Calculated properties

crystal & symmetry & case & theory & remark & calculated bandgap energy [eV] & measured \\
\hline
orthorhombic ordered ZnSe$_{0.8}$Te$_{0.2}$ & Imm2, no. 44 & - & LDA & - & 0.79 & - \\
orthorhombic ordered Na$_{2}$AuP$_{0.5}$As$_{0.5}$ & Amm2, no. 38 & - & GW (G0W0@r2SCAN) & - & 0.77 & - \\
Ir2ZnGa & P4/mmm & on the lattice of Ir2ZnAl & HSE06 & - & 0.00 & - \\
trigonal ScInW$_{2}$O$_{8}$ & P$\bar{3}$m1, no. 164 & - & WC & - & 3.29 & - \\
monoclinic Mg$_{5}$TaO$_{6}$ & C2/m, no. 12 & - & PBEsol+SOC & doubtful: a missing or small moment may come from starting with too little spin, or none & 0.00 & - \\
cubic ordered Cd$_{0.25}$Hg$_{0.75}$S & P$\bar{4}$3m, no. 215 & - & HSE06 & - & 0.65 & - \\
PtS2 & P63mc & -0.8% biaxial strain in the (0001) plane & HSE06+D3(BJ) & - & 1.61 & unstrained PtS2 (P-3m1): band gap 0.95 eV \\
trigonal SrCa$_{2}$Sb$_{2}$ & P$\bar{3}$m1, no. 164 & - & HSE06 & - & 1.76 & - \\
BaMgO2 & P3121 & - & HSE06 & - & 4.76 & - \\
orthorhombic Sn$_{2}$Ge$_{4}$SiC & Fmm2, no. 42 & +1.6% uniaxial strain along [001] & r2SCAN & - & 0.00 & - \\
tetragonal B$_{2}$NP & I$\bar{4}$2d, no. 122 & - & HSE06 & - & 3.34 & - \\
trigonal ordered In$_{0.5}$Al$_{0.5}$N & P3m1, no. 156 & +0.5% biaxial strain in the (11-20) plane & GW (G0W0@r2SCAN) & - & 2.08 & In0.5Al0.5N (alloy, wurtzite, P63mc): optical gap 2.56 eV (film, sputtered on sapphire, degenerate n-type 10^20-10^21 cm-3, Burstein-Moss shifted) \\
rhombohedral AlBP$_{2}$ & R3m, no. 160 & +2% uniaxial strain along [0001], other dimensions held & r2SCAN & - & 0.76 & - \\
CuGa2Te4 & P-42m & - & HSE06 & - & 0.00 & - \\
Zn6S2TeSe3 & P1 & +0.75% uniaxial strain along [001] & GLLB-SC & - & 2.33 & - \\
antiperovskite Ca$_{3}$NSb & - & - & GW (G0W0@PBE) & - & 0.98 & - \\
monoclinic ordered MgGeAs$_{1.5}$P$_{0.5}$ & C2, no. 5 & - & r2SCAN & - & 1.46 & - \\
orthorhombic ordered Ge$_{0.5}$Si$_{2.5}$C & Pmm2, no. 25 & - & HSE06 & doubtful & 0.21 & - \\
zincblende Si$_{0.5}$Ge$_{0.5}$ & - & - & WC & - & 0.47 & Si0.5Ge0.5 (alloy, amorphous): optical gap 1.45 eV (film, hydrogenated a-Si,Ge:H, about 50 at.% Ge, glow discharge, Tauc plot) \\
tetragonal Co$_{2}$PdPt$_{5}$ & I4/mmm, no. 139 & - & PBEsol & - & 0.00 & - \\
rhombohedral Ag$_{3}$AuSe$_{2}$ & R32, no. 155 & on the lattice of Ag3AuS2 & PBEsol & - & 0.67 & unstrained Ag3AuSe2 (I4132): band gap 0.9 eV (powder, diffuse reflectance) \\
orthorhombic CsIO$_{3}$ & Pmn2$_{1}$, no. 31 & - & HSE06 & - & 3.81 & CsIO3 (R3m): band gap 4.2 eV (powder) \\
SnS & Pnma & +2.4% uniaxial strain along [001], other dimensions held & HSE06 & - & 1.05 & unstrained SnS (orthorhombic, Pnma): band gap 1.1 eV (approximate) \\
trigonal Pt$_{3}$SSe$_{2}$Te$_{3}$ & P3m1, no. 156 & +2% uniaxial strain along [1-100] & HSE06+D3(BJ) & - & 0.00 & - \\
rhombohedral ZrHgSe$_{2}$ & R3m, no. 160 & - & HSE06 & - & 0.53 & - \\
tetragonal Ti$_{3}$MoRu$_{2}$ & P4/mmm, no. 123 & - & r2SCAN+SOC & - & 0.00 & - \\
monoclinic Ba$_{2}$SmZrO$_{6}$ & C2/m, no. 12 & - & PBEsol & - & 0.23 & - \\
orthorhombic ordered Hg$_{0.5}$Cd$_{0.5}$Se$_{0.25}$Te$_{0.75}$ & Amm2, no. 38 & - & HSEsol & - & 0.31 & - \\
rhombohedral LaNiCu$_{2}$ & R$\bar{3}$m, no. 166 & on the lattice of SrNiCu2 & HSE12s+SOC & - & 0.00 & - \\
In2Si2O7 & C2/m & - & TPSSh & - & 4.14 & - \\
triclinic ordered Cs$_{0.75}$K$_{0.25}$HO & P1, no. 1 & - & HSE12s & - & 5.54 & - \\
tetragonal LiHg$_{2}$AlSe$_{4}$ & I$\bar{4}$, no. 82 & +1% biaxial strain in the (110) plane & HSE06 & - & 1.75 & - \\